Ti2B [R-3m] by GGA-PBEsol -> lowest optical phonon at the zone centre (negative if imaginary) 258.6 cm⁻¹
ordered Cd0.5Mg0.5S0.5Se0.5 [Pm] by GGA-PBEsol -> bulk modulus 54 GPa
MoAl4 [R-3m] by GGA-PBEsol -> resistivity times mean free path, ρλ (along c) 14.69 10⁻¹⁶ Ω m²
CsMgAgS2 [Cmme], -1.5% biaxial strain in the (010) plane by HISS+SOC -> lowest optical phonon at the zone centre (negative if imaginary) 28.92 cm⁻¹
LaYMn2Co2As4 [C222], keeping the LaYMn2Co2P4 lattice by DFT-LDA -> density of states within about 0.2 eV of the Fermi level 0.529 states/eV per atom
ordered Cd0.25Zn0.75Se0.75Te0.25 [P3m1] by Stillinger-Weber (force field) -> lowest optical phonon at the zone centre (negative if imaginary) 44.61 cm⁻¹
Ni5Al3 [Cmmm], (100) plane strained biaxially by +2%, remaining dimensions unchanged by HSE06 hybrid DFT -> lowest optical phonon at the zone centre (negative if imaginary) 113.6 cm⁻¹
ordered In0.4Ga0.4Al0.2P [Imm2] by GGA-PBEsol -> mean electron mass 0.11 electron masses
Nb3Pd2 [I4/mmm], -1.5% biaxial strain in the (001) plane by HSE06 hybrid DFT -> density of states within about 0.2 eV of the Fermi level 0.577 states/eV per atom, energy relative to the unstrained cell 8.470 meV/atom, mean in-plane stress, positive in tension -5.849 GPa
GaAl2P2As [P3m1], +1% uniaxial strain along [11-20] by r2SCAN meta-GGA (remark: without LO-TO splitting) -> top optical phonon 440 cm⁻¹
CsKSe [F-43m] by RPA@r2SCAN -> energy of formation -1.3 eV per atom
Rb2BeO2 [Ibam] by SevenNet-0 (machine-learned potential) -> energy of formation -1.7 eV per atom
CaWO4 [P2/c], biaxial ε_∥ = -1.6%, (100) plane by GGA-PBEsol -> lowest optical phonon at the zone centre (negative if imaginary) 74.85 cm⁻¹, mean electronic relative permittivity 4.268, long-wavelength refractive index (mean over directions) 2.066 [experiment: unstrained CaWO4 (I41/a): refractive index 1.92 (at 430 nm); unstrained CaWO4 (scheelite, I41/a): electronic permittivity 3.75 (along c)]
CrNi3S4 [P-43m] by HSE06 hybrid DFT -> lowest optical phonon at the zone centre (negative if imaginary) 102.2 cm⁻¹
LiSnAs [R-3m], biaxial ε_∥ = -2%, (10-10) plane by PET-OMAD-S (machine-learned potential) -> energy relative to the unstrained cell 3.822 meV/atom, mean in-plane stress, positive in tension -1.418 GPa
ordered Ba0.5Sr0.5W0.5Mo0.5O4 [I-4] by PET-OMat-S (machine-learned potential) (remark: without LO-TO splitting) -> top optical phonon 872 cm⁻¹
Ba2FeH6 [Fm-3m] by PET-OMat-S (machine-learned potential) -> longitudinal speed of sound in a polycrystal 3.942 km/s, transverse speed of sound in a polycrystal 2.189 km/s, elastic Debye temperature 302.9 K
2H-Si, biaxial ε_∥ = +1%, (11-20) plane by SCC-DFTB (tight binding) (remark: without LO-TO splitting) -> top optical phonon 505 cm⁻¹ [experiment: unstrained Si (4-layer polytype, P63/mmc): highest zone-centre phonon 516 cm⁻¹ (powder, Raman at room temperature)]
ordered Ba1.5Sr0.5PbS4 [C2], keeping the Ba3SrSn2S8 lattice by HSE06 hybrid DFT -> theoretical smallest direct gap 2.654 eV
CrMoNi8 [P4/m] by PET-OMat-S (machine-learned potential) -> energy of formation -0.1 eV per atom
YScPdAg [Amm2] by optB88-vdW (remark: doubtful: it includes the strain energy of another functional's geometry) -> energy of formation -0.6 eV per atom
MoNi2 [Cmcm] by OFR2 -> density of states within about 0.2 eV of the Fermi level 0.829 states/eV per atom
ZrVSn [I4/mmm] by HSE03 -> density of states within about 0.4 eV of the Fermi level 0.518 states/eV per atom
Sr2RuN2 [I4/mmm] by MACE-MPA-0 (machine-learned potential) -> energy of formation -0.5 eV per atom
Mg2Zn5S7 [R3m] by r2SCAN meta-GGA (remark: without LO-TO splitting) -> top optical phonon 420 cm⁻¹
ordered Ge0.5Sn0.5S0.75Se0.25 [R3m], +1.12% [1-100]/[0001] shear strain by r2SCAN meta-GGA (remark: doubtful: it relaxed to a cell whose proportions differ from the given one's by over 8%) -> lowest optical phonon at the zone centre (negative if imaginary) 39.32 cm⁻¹
InAu2Bi [Pm] by HSE06 hybrid DFT (remark: doubtful: it relaxed to a cell whose proportions differ from the given one's by over 8%) -> lowest optical phonon at the zone centre (negative if imaginary) 36.21 cm⁻¹
Ba4H4At3I [I4mm] by SCAN -> energy of formation -1.4 eV per atom
ZrW3Se7Te [P3m1] by r2SCAN+D3(BJ) -> density 8.259 g/cm³, mean distance to the nearest neighbour 2.587 Å, lattice constant a 3.420 Å, lattice constant c 26.26 Å, mean distance from the Zr site to its 6 nearest neighbours 2.640 Å
InGa5P5Sb [P3m1], -1.2% biaxial strain in the (0001) plane by GFN1-xTB (tight binding) -> volume 23 Å³ per atom
Na2PdH6 [Fm-3m], +2% uniaxial strain along [001] by r2SCAN+D3(BJ) -> static permittivity 7
ordered BaYAgSe0.5S2.5 [Cm], keeping the Ba2La2Ag2SeS5 lattice by r2SCAN meta-GGA -> mean distance to the nearest neighbour 2.812 Å, mean distance from the Y site to its 6 nearest neighbours 2.851 Å